* Bi2O2Se [I4/mmm], +2% biaxial strain parallel to (100): HISS volume per atom 19 Å^3/atom; vs lab value: unstrained Bi2O2Se (I4/mmm): volume = 18.49 Å³/atom (diffraction)
* Ca8N4Se [F-43m]: HSE06 hybrid DFT volume per atom 23 Å^3/atom
* SnCdCu2Se3S [Cm]: r2SCAN meta-GGA volume per atom 24 Å^3/atom
* NaRhGa [P4/nmm]: MACE-MPA-0 (machine-learned potential) volume per atom 21 Å^3/atom
* ordered HfSn0.5Ge0.5O4 [C222]: r2SCAN+D3(BJ) volume per atom 13 Å^3/atom
* beta-As2Te3, under uniaxial strain of -1.5% in the [0001] direction: HSE06+D3(BJ) volume per atom 26 Å^3/atom; vs lab value: unstrained As2Te3 (C2/m): volume = 28.25 Å³/atom (diffraction)
* Hg4Zn4Se3S5 [P1]: r2SCAN meta-GGA volume per atom 24 Å^3/atom
* NbIn2 [P4/mmm]: r2SCAN meta-GGA volume per atom 22 Å^3/atom